YTlTe2 [R-3m] by DFT (PBEsol) → formation energy -1.03 eV per atom
Ru4YLaSi4 [Cmmm] by DFT-LDA → formation energy -0.91 eV per atom
6H-SiC [P63mc], P63mc starting geometry (form 2) by PET-OMat-S (machine-learned potential) → formation energy -0.26 eV per atom [observed: formation enthalpy = -65.2 kJ/mol, or -0.338 eV/atom (6H, 298 K)]
WTaSi4 [Cmmm] by DFT (r2SCAN) → formation energy -0.34 eV per atom
ZrSiC2 [R3m] by DFT (PBEsol) → formation energy 0.03 eV per atom
AlLa [Cmcm] by PET-OMat-S (machine-learned potential) → formation energy -0.36 eV per atom
BaMg2P2 [P-3m1] by DFT-LDA → formation energy -0.98 eV per atom
Cd2SrSb2 [P-3m1] by PBE+D3(BJ) (remark: doubtful: it includes the strain energy of another functional's geometry) → formation energy -0.49 eV per atom
half-Heusler PdLuSb by DFT (PBEsol) → formation energy -1.08 eV per atom
Al3NiCu [P3m1] by DFT (PBEsol) → formation energy -0.44 eV per atom
cristobalite-type BPO4 [I-4] by DFT (PBE) (remark: doubtful: it includes the strain energy of another functional's geometry) → formation energy -2.23 eV per atom
A15 PtV3 by optB88-vdW (remark: doubtful: it includes the strain energy of another functional's geometry) → formation energy -0.43 eV per atom
WTiN [P3m1] by DFT (PBEsol) → formation energy -0.91 eV per atom
WMoSr2O8 [I-4] by DFT-LDA → formation energy -2.98 eV per atom
inverse perovskite InLu3N by optB88-vdW → formation energy -1.10 eV per atom
WVC2 [P-4m2] by DFT (PBE) → formation energy 0.24 eV per atom
BiMg6As3 [Cm] by DFT-LDA → formation energy -0.52 eV per atom
A15 AuZr3 [Pm-3n] by DFT (PBEsol) → formation energy -0.39 eV per atom
TaHfCN [P3m1] by DFT (PBEsol) → formation energy -1.17 eV per atom
Na3Li3Sb2 [P-6m2] by BLYP+D3(BJ) → formation energy -0.62 eV per atom
Mg8SiGe3 [Pm-3m] by DFT-LDA → formation energy -0.28 eV per atom
A15 SnNb3 by DFT (PBE) → formation energy -0.17 eV per atom [observed: NbSn0.3333 (alloy, Pm-3n): formation enthalpy = -21.59 kJ/mol (298 K, Knudsen effusion mass spectrometry at high temperature)]
NiRhAl [P3m1] by DFT (PBE) → formation energy -0.37 eV per atom
TiSiO4 [F-43m] by DFT-LDA → formation energy -3.10 eV per atom
InScN2 [P4/nmm] by AM05 (remark: doubtful: it includes the strain energy of another functional's geometry) → formation energy -1.01 eV per atom
TiGe [P-3m1] by DFT (PBEsol) → formation energy 0.02 eV per atom
W2Ti [P-3m1] by MACE-MPA-0 (machine-learned potential) → formation energy -0.08 eV per atom
Au2BaS2 [I4/mmm] by DFT (PBE) → formation energy -0.70 eV per atom
Ti2CuAg [P3m1] by DFT (PBE) (remark: doubtful: it includes the strain energy of another functional's geometry) → formation energy 0.09 eV per atom
beta-PbO2 by MACE-MPA-0 (machine-learned potential) → formation energy -1.00 eV per atom [observed: formation enthalpy = -66.12 kcal/mol (β, 298 K)]
VHf2CN2 [P3m1] by r²SCAN+rVV10 → formation energy -1.48 eV per atom
Li2CuP [P63/mmc] by DFT-LDA → formation energy -0.62 eV per atom